Q: What does DFT (PBEsol) give for H$_3$Cu$_2$O$_3$Cl in R$\bar{3}$m (+0.8% (10$\bar{1}$0) biaxial strain)?
A: The average volume per atom is 10.4 Å3/atom.
In the lab, unstrained H3Cu2O3Cl (R-3m) shows a volume of 10.50 Å³/atom (diffraction).

Task: estimate the HSE06@PBE result for GaAlN2 in Pm (-1.5% biaxial strain in the (100) plane).
Answer: calculated bandgap energy 3.16 eV

Q: What does DFT (PBEsol) give for ordered In$_{0.75}$Ga$_{0.25}$N in Pm (biaxially strained by +2% in the (001) plane, cell otherwise fixed)?
A: The calculated bandgap energy is 0.00 eV.

Q: What does DFT-LDA give for CdZrO2Br2 in P4mm (remark: doubtful)?
A: The harmonic mean of the directional hole effective masses is 1.622 m_0.

Task: estimate the PET-MAD-S 1.6 (machine-learned potential) result for copper zinc titanium selenide (Cu$_2$ZnTiSe$_4$) in I$\bar{4}$2m.
Answer: Voigt–Reuss–Hill shear modulus 18.18 GPa, polycrystalline Young's modulus (Hill) 50.05 GPa, C$_{11}$ 82.53 GPa, C$_{12}$ 63.02 GPa, C$_{13}$ 58.60 GPa and C$_{33}$ 82.77 GPa

Q: What does rVV10 give for VFeP$_2$S$_6$ in C2 (remark: doubtful)?
A: The m$_e$* is 2.87 m_0.

Task: estimate the DFT (PBE) result for Ba$_2$SrTi$_2$SnO$_9$ in Cmmm (remark: doubtful).
Answer: harmonic mean of the directional hole effective masses 1.163 m_0

Q: What does r2SCAN meta-GGA give for Ge$_4$HfSnO$_8$ in P2/m?
A: The harmonic mean of the directional hole effective masses is 1.316 m_0.

Q: What does DFT (PBE) give for barium cobalt germanide (BaCoGe$_2$) in Pnma?
A: The net magnetic moment μ is 0.00 μ_B/atom.

Task: estimate the PBEsol0 result for ordered HgSe$_{0.5}$Te$_{0.5}$ in P3m1 (remark: doubtful: the k-mesh, or the interpolation on it, may be too coarse).
Answer: calculated E$_g$ (direct) 0.625 eV

Q: What does DFT (PBE) give for In$_5$NSb$_4$ in R3m?
A: The average volume per atom is 32.3 Å3/atom.

Q: What does BLYP give for Li2AgBr3 in C2/m?
A: The calculated bandgap energy is 2.64 eV.

Q: What does DFT (PBEsol) give for TiCrN2 in R-3m (at 1.5 GPa)?
A: The near-Fermi-level density of states (DOS, window half-width ≈ 0.2 eV) is 0.311 states/eV per atom, the avg. Fermi velocity v$_F$ is 4.936 10⁵ m/s, the spin polarisation near the Fermi level is -36.79 % and the maximum atom-resolved spin moment is 2.173 Bohr magnetons.

Q: What does DFT-LDA give for hafnium tantalum tungsten carbide (HfTa$_2$WC$_4$) in R3m?
A: The calculated bandgap energy is 0.00 eV.

Q: What does PET-OMAD-S (machine-learned potential) give for Ga-II in I$\bar{4}$3d (-0.5% (111) biaxial strain)?
A: The average volume per atom is 17.8 Å3/atom.
Experiment gives unstrained Ga (Cmcm) a volume of 18.63 Å³/atom (220 K, diffraction).

Q: What does HSEsol give for silver lanthanum titanium oxide (AgLaTiO$_4$) in I4mm?
A: The calculated E$_g$ (direct) is 3.717 eV.